Calculations on SrSbP (P4/nmm) ((001) in-plane biaxial strain of +2.4%, no out-of-plane cell relaxation) with PBE+D3 yield a ΔE vs. the undeformed cell of 12.05 meV/atom and a half-trace of the in-plane stress tensor (compression negative) of 2.543 GPa.

Calculations on ZrTi₂Mo₃N₆ (P3m1) with GGA-PBE yield a density of states within about 0.4 eV of the Fermi energy of 0.528 states/eV per atom.

Calculations on SnGe₇ (Cm) ((001)-plane biaxial strain: -2%) with CHGNet 0.3.0 (machine-learned potential) yield a volume of 25.1 Å3/atom.

With GGA-PBEsol, we obtain for GaAlN₂ (P3m1) a relative total energy (C2/m phase taken as zero) of -176.3 meV/atom.

With GGA-PBEsol, we obtain for α-molybdenum diboride (P6/mmm) ((0001)-plane biaxial strain: -2%) a density of states within about 0.2 eV of the Fermi energy of 0.482 states/eV per atom, a Fermi velocity averaged over the Fermi surface of 6.542 10⁵ m/s, a ΔE vs. the undeformed cell of 11.75 meV/atom and a half-trace of the in-plane stress tensor (compression negative) of -11.45 GPa.

With PET-OMat-S (machine-learned potential), we obtain for Nb₃Ru₂Al₃ (Pmm2) a bulk modulus B of 172 GPa.

With rSCAN, we obtain for Ga₂AlAs₃ (P3m1) ((0001)-plane biaxial strain: -1.5%) a hole eff. mass (directional harmonic avg.) of 0.177 m₀.

With GGA-PBE, we obtain for CdMnSeTe (R-3m) (remark: doubtful: it relaxed to a cell whose proportions differ from the given one's by over 8%) a formation enthalpy of -0.41 eV/atom.

With GGA-PBE, we obtain for BaTiO3 (Amm2) (-0.8% uniaxial strain along [100]) a lattice constant a of 3.950 Å, a lattice parameter b of 5.830 Å, a cell length c of 5.887 Å, a density of 5.713 g/cm³, an average nearest-neighbor distance of 2.064 Å and a minimum first-shell distance around Ba of 2.790 Å. As measured, BaTiO3 (Amm2) has a = 3.99, b = 5.669, c = 5.682 Å (diffraction, on the paper's own axes). As measured, unstrained BaTiO3 (perovskite, P4mm) has a density of 6.02 g/cm³.

Calculations on RbO₃Cl (P2₁/m) with GGA-PBEsol yield a formation enthalpy of -0.85 eV/atom. Measurements on RbO3Cl (R3m) find a formation enthalpy of -93.8 kcal/mol (298 K).

Calculations on Sc₂Mn₂N₃Cl₃ (P-6m2) with GGA-PBE yield a density of states within about 0.2 eV of the Fermi energy of 0.162 states/eV per atom, a spin polarization near the Fermi level of 65.04 % and a maximum spin magnetic moment on a single atom of 3.454 Bohr magnetons.

With PET-OMat-S (machine-learned potential), we obtain for TiCo (Pm-3m) (+1.5% biaxial strain in the (001) plane, other dimensions held) (remark: without LO-TO splitting) a highest Γ-point phonon frequency of 205 cm⁻¹.